Calculated properties

At the SevenNet-0+D3(BJ) (machine-learned potential) level, AgHg2GaS2Se2 [Cm] (remark: without LO-TO splitting) shows a highest-frequency Γ mode without LO–TO splitting of 333 1/cm.
According to PET-MAD-S 1.6 (machine-learned potential), LaCaPS [R-3m] (remark: without LO-TO splitting) has a highest-frequency Γ mode without LO–TO splitting of 266 1/cm.
At the vdW-DF-cx level, LuIn2BiTe4 [P2/m] (remark: without LO-TO splitting) shows a highest-frequency Γ mode without LO–TO splitting of 126 1/cm.
According to PBEsol, Zn5SeTe4 [I-4m2] (remark: without LO-TO splitting) has a highest-frequency Γ mode without LO–TO splitting of 210 1/cm.
According to PBEsol, Ti10Zn8GaGe [I4/mmm] (remark: without LO-TO splitting) has a highest-frequency Γ mode without LO–TO splitting of 312 1/cm.
At the SevenNet-l3i5 (machine-learned potential) level, CaF2-type nickel disilicide (remark: without LO-TO splitting) shows a highest-frequency Γ mode without LO–TO splitting of 274 1/cm.
At the Stillinger-Weber (force field) level, Cd4ZnS5 [I-4m2] (remark: without LO-TO splitting) shows a highest-frequency Γ mode without LO–TO splitting of 437 1/cm.
According to PET-OMat-S (machine-learned potential), V2Cr4C3N3 [P3m1] (remark: without LO-TO splitting) has a highest-frequency Γ mode without LO–TO splitting of 780 1/cm.
According to PET-OMat-S (machine-learned potential), HfMnRhNi [P-42m] (remark: without LO-TO splitting) has a highest-frequency Γ mode without LO–TO splitting of 234 1/cm.
At the MACE-MPA-0 (machine-learned potential) level, Sc3AuIn2 [P4/mmm] (remark: without LO-TO splitting) shows a highest-frequency Γ mode without LO–TO splitting of 198 1/cm.
According to PET-OMat-S (machine-learned potential), Sr4Ir4Ga2SiGe [I4mm] (remark: without LO-TO splitting) has a highest-frequency Γ mode without LO–TO splitting of 366 1/cm.
According to r2SCAN, 2H-silicon carbide (started as wurtzite) (remark: without LO-TO splitting) has a highest-frequency Γ mode without LO–TO splitting of 847 1/cm. In experiments on SiC (3C (zinc blende), F-43m), the highest zone-centre phonon is 797.5 cm⁻¹ (292 K, FTIR reflectance).
According to PBEsol, Ru3IrNiAl5 [P4mm] (remark: without LO-TO splitting) has a highest-frequency Γ mode without LO–TO splitting of 394 1/cm.
At the PET-OMat-S (machine-learned potential) level, PdPt2BiTe [P21/m] (remark: doubtful: it relaxed to a cell whose proportions differ from the given one's by over 8%; without LO-TO splitting) shows a highest-frequency Γ mode without LO–TO splitting of 167 1/cm.
At the PBEsol level, LiPtSn [F-43m] (remark: without LO-TO splitting) shows a highest-frequency Γ mode without LO–TO splitting of 329 1/cm.
At the MACE-MPA-0+D3(BJ) (machine-learned potential) level, SrCdTi2N4 [P4mm] (remark: without LO-TO splitting) shows a highest-frequency Γ mode without LO–TO splitting of 733 1/cm.
At the PET-OMat-S (machine-learned potential) level, MnCu4Cd5 [P4/mmm] (remark: without LO-TO splitting) shows a highest-frequency Γ mode without LO–TO splitting of 179 1/cm.
At the r2SCAN level, IrInF6 [R-3m] (remark: without LO-TO splitting) shows a highest-frequency Γ mode without LO–TO splitting of 525 1/cm.
According to HSE06, Ru2AgNiAl4 [P4mm] (remark: without LO-TO splitting) has a highest-frequency Γ mode without LO–TO splitting of 394 1/cm.
According to r2SCAN, hexagonal lanthanum oxysulfide (+4.5% biaxial strain in the (0001) plane) (remark: without LO-TO splitting) has a highest-frequency Γ mode without LO–TO splitting of 437 1/cm.
At the PET-MAD-S 1.6 (machine-learned potential) level, KSbSeTe [R3m] (remark: without LO-TO splitting) shows a highest-frequency Γ mode without LO–TO splitting of 164 1/cm.
At the PBEsol level, Pd2AgSn [P4/mmm] (remark: without LO-TO splitting) shows a highest-frequency Γ mode without LO–TO splitting of 195 1/cm.
At the PBEsol level, Ge2SiN4 [Fd-3m] (-2.25% biaxial strain in the (001) plane, other dimensions held) (remark: without LO-TO splitting) shows a highest-frequency Γ mode without LO–TO splitting of 917 1/cm.
According to Stillinger-Weber (force field), Hg8SeTe7 [Pmm2] (remark: without LO-TO splitting) has a highest-frequency Γ mode without LO–TO splitting of 200 1/cm.
At the GFN1-xTB (tight binding) level, Nb6V [R-3] (remark: without LO-TO splitting) shows a highest-frequency Γ mode without LO–TO splitting of 216 1/cm.
At the MEAM (force field) level, Fe4CoNi3 [P4mm] (remark: without LO-TO splitting) shows a highest-frequency Γ mode without LO–TO splitting of 288 1/cm.
At the PBEsol level, NaLiV2S4 [P-3m1] (remark: without LO-TO splitting) shows a highest-frequency Γ mode without LO–TO splitting of 461 1/cm.
At the AM05 level, Sn3SeTe2 [P-3m1] (-1% uniaxial strain along [0001]) (remark: without LO-TO splitting) shows a highest-frequency Γ mode without LO–TO splitting of 143 1/cm.
According to rVV10, C6H18N8O6Se2 [P-1] (remark: without LO-TO splitting) has a highest-frequency Γ mode without LO–TO splitting of 3433 1/cm.
According to PET-OMat-S (machine-learned potential), Mg2ZnAs2 [Ibam] (remark: without LO-TO splitting) has a highest-frequency Γ mode without LO–TO splitting of 236 1/cm.
According to PBEsol, MnRu2Co3 [C2/m] (remark: doubtful; without LO-TO splitting) has a highest-frequency Γ mode without LO–TO splitting of 292 1/cm.
According to rev-vdW-DF2, Ir2PtAl3 [P4/mmm] (remark: without LO-TO splitting) has a highest-frequency Γ mode without LO–TO splitting of 402 1/cm.